DFT results

| Crystal | Space group | System | expt. | Functional | Remark | Result |
|---|---|---|---|---|---|---|
| tetragonal AuGaTe2 | P4/mmm | P4/mmm order with 50% unlike pairs | - | SevenNet-l3i5 (machine-learned potential) | - | E_f -0.13 eV/atom |
| SiH4 | Cmcm | - | - | PBEsol | - | cell volume per atom 6.8 A^3/atom |
| B2 nickel monoaluminide | - | at 3 GPa | - | WC | - | mean density of states in a window of roughly ±0.2 eV centred on E_F 0.408 states/eV per atom; Fermi velocity averaged over the Fermi surface 7.053 10⁵ m/s |
| TaSbCl | P3m1 | - | - | PBEsol | - | mean density of states in a window of roughly ±0.2 eV centred on E_F 0.431 states/eV per atom; Fermi velocity averaged over the Fermi surface 5.272 10⁵ m/s |
| trigonal ordered Zr0.5Hf0.5Mo2N3 | P-3m1 | - | - | LAK | - | mean density of states in a window of roughly ±0.4 eV centred on E_F 0.328 states/eV per atom |
| fluorite-type PtGa2 | Fm-3m | - | band gap 0 eV (CaF2 type, a metal, no gap) | SCAN | - | calculated band gap E_g 0.00 eV |
| monoclinic hafnium tetrachloride | P2/c | +1% uniaxial strain along [001] | unstrained HfCl4 (P2/c): volume 27.35 Å³/atom (diffraction) | PBE+D3(BJ) | - | cell volume per atom 27.1 A^3/atom |
| rhombohedral ordered BeIr2Ga0.5Al0.5 | R-3m | +1.6% biaxial strain in the (0001) plane, other dimensions held | - | PBEsol | - | calculated band gap E_g 0.00 eV |
| monoclinic ordered In0.375Ga0.25Al0.375N | Pm | - | - | r2SCAN | - | cell volume per atom 12.5 A^3/atom |
| ordered Hf0.4Zr0.6S2 | - | free-standing 2D crystal, +1.2% biaxial strain in its plane | - | r2SCAN | - | ionisation energy 6.86 eV |
| tetragonal ordered Zn2Ge0.5Si0.5O4 | I-4 | +2% uniaxial strain along [110] | - | MACE-MPA-0+D3(BJ) (machine-learned potential) | - | cell volume per atom 12.1 A^3/atom |
| orthorhombic ordered PtIn1.5Al0.5 | Cmmm | - | - | PET-OMat-S (machine-learned potential) | - | E_f -0.56 eV/atom |
| Mg2CdZnO4 | Pm | -1.6% biaxial strain in the (001) plane | - | PBE | - | strain energy 3.307 meV per atom; direction-averaged in-plane stress σ_ip (positive for tension) -2.403 GPa |
| cubic LiCd | Pm-3m | at 1 GPa | - | PBE | - | unit-cell edge length a 3.300 Å; theoretical density 5.516 g/cm³; ⟨d_NN⟩ 2.858 Å; average distance from the Li site to its 8 nearest neighbors 2.858 Å |
| PbCaTi2O6 | P4/mmm | at 3 GPa | - | SevenNet-0 (machine-learned potential) | - | cell volume per atom 11.9 A^3/atom |
| RuCo | Pm | - | - | vdW-DF | - | mean density of states in a window of roughly ±0.2 eV centred on E_F 1.364 states/eV per atom; spin polarization ratio near the Fermi energy -9.03 %; largest on-site spin moment 1.348 μ_B |
| trigonal GaAl2N3 | P3m1 | +3% uniaxial strain along [0001], other dimensions held | GaAl2N3 (alloy, P63mc): band gap 4.87 eV (film, optical transmittance and reflectance) | PBE+D3 | - | calculated band gap E_g 2.65 eV |
| orthorhombic MnNiSSe | Pmc21 | -1% uniaxial strain along [100] | - | LDA | - | net magnetization 0.76 μB per atom |
| orthorhombic ordered Sn0.25Ge0.625Si0.125 | Ama2 | - | - | PBEsol | - | calculated band gap E_g 0.00 eV |
| rhombohedral Zr3Si3N8 | R3 | +0.5% uniaxial strain along [0001] | - | MACE-MPA-0+D3(BJ) (machine-learned potential) | - | cell volume per atom 11.6 A^3/atom |
| FeGaO2Cl2 | - | free-standing 2D crystal | - | PBEsol | not the ground state | net magnetization 0.75 μB per atom |
| rhombohedral ordered MgS0.5Se0.5 | R3m | - | - | PBEsol | - | theoretical density 2.728 g/cm³; ⟨d_NN⟩ 2.478 Å; unit-cell edge length a 4.093 Å; c-axis length 20.09 Å; average distance from the Mg site to its 4 nearest neighbors 2.509 Å |
| Ag2GaAlO4 | P-6m2 | - | - | MACE-MPA-0 (machine-learned potential) | - | K_0 148 GPa |
| D022-TiGa3 | I4/mmm | +1.6% biaxial strain in the (100) plane, other dimensions held | - | PBEsol | - | ⟨d_NN⟩ 2.668 Å; d_min(Ga–first shell) 2.668 Å; longest Ga–X distance (X = first-shell neighbor) 2.911 Å |